- 2H-molybdenum diselenide in No. 194: PBEsol unit-cell parameter a 3.269 Å, lattice parameter c 13.123 Å; vs experiment: a = 3.29 Å
- rocksalt lithium hydride: optB88-vdW enthalpy of formation -0.5 eV per atom; vs experiment: formation enthalpy = -21.6 kcal/mol (rock-salt)
- Mo in Im-3m: RPBE unit-cell parameter a 3.175 Å; vs experiment: a = 3.147 Å (bcc, 298 K)
- wurtzite cadmium selenide in No. 186: HSE06+D3 electronic part of the relative permittivity (ε_el) 5.94; vs experiment: electronic permittivity = 5.98 (wurtzite, averaged)
- terbium tetraboride in No. 127: revTPSS unit-cell parameter a 7.078 Å, lattice parameter c 4.001 Å; vs experiment: a = 7.12, c = 4.042 Å (ThB4 type, single crystal, neutron diffraction)
- alpha-sodium iridate: revPBE V/N 12 A^3/atom
- bismuth silicon oxide in No. 197, r2SCAN-optimized structure: G0W0@r²SCAN, plus r²SCAN's shift by spin-orbit coupling calculated direct gap E_g^dir 3.73 eV
- RuO2 in P42/mnm: r²SCANh calculated direct gap E_g^dir 0.35 eV
- Ag2Nb(S2)(P2S6) in Pnma: PBE enthalpy of formation -0.4 eV per atom
- CsCl-type cesium iodide in No. 221: HSEsol T_Debye 118 K; vs experiment: Debye temperature = 126.2 K (CsCl structure, from elastic constants, near 0 K)
- β-NbPt₃: PET-OMat (a learned potential that was trained on PBE), at its own relaxed structure and not DFT's enthalpy of formation -0.7 eV per atom
- trirutile cobalt antimonate: r²SCAN+rVV10 calculated direct gap E_g^dir 0.11 eV; vs experiment: optical gap = 1.82 eV (powder, UV-visible spectroscopy)
- lanthanum phosphate in No. 14: BEEF-vdW enthalpy of formation -3.0 eV per atom; vs experiment: formation enthalpy = -1912.5 kJ/mol (monoclinic, 298 K)
- chalcopyrite CuGaS2 in I-42d, on the r2SCAN structure: HISS calculated energy gap 2.7 eV; vs experiment: band gap = 2.44 eV (chalcopyrite)
- Nd₃Ni₁₃B₂ in No. 191: r²SCAN+D3 enthalpy of formation -0.3 eV per atom
- beta-uranium trioxide in No. 4: r2SCAN enthalpy of formation -3.2 eV per atom; vs experiment: formation enthalpy = -1220 kJ/mol, or -3.161 eV/atom (β)